According to PBEsol, monoclinic ZrO2 in P21/c has a mean atomic volume of 11.6 Å3/atom. When ZrO2 (P21/c) is measured, the volume is 11.70 Å³/atom (diffraction).

At the WC level, Ti in Im-3m shows a D(E) averaged from about 0.2 eV below to about 0.2 eV above EF of 2.150 states/eV per atom and a Fermi velocity averaged over the Fermi surface of 3.094 10⁵ m/s.

At the PBEsol level, SnTaS4 in Cmmm shows an enthalpy of formation of -0.59 eV/atom.

According to LAK, NaLiTi4O8 in F-43m (remark: doubtful: it includes the strain energy of another functional's geometry) has an enthalpy of formation of -3.11 eV/atom.